Computed values

formula; space group; case; experiment; method; remark; result
BaSrAuAs; F-43m; -; -; DFT-HSE06; -; volume 29.9 Å³/atom
rhombohedral Hf2Mn3Ir; R-3m, #166; (11-20)-plane biaxial strain: -1%; -; DFT-PBEsol; "not the ground state; doubtful"; lowest optical phonon at the zone centre (negative if imaginary) 98.64 cm⁻¹
zinc-blende beryllia; -; under 2 GPa; BeO (P63mc) at ambient pressure: volume 6.90 Å³/atom (diffraction); DFT-PBEsol; -; volume 6.8 Å³/atom
rhombohedral W2GaC; R3m, #160; (0001)-plane biaxial strain: +2.4%; -; DFT-HSE06; -; volume 13.4 Å³/atom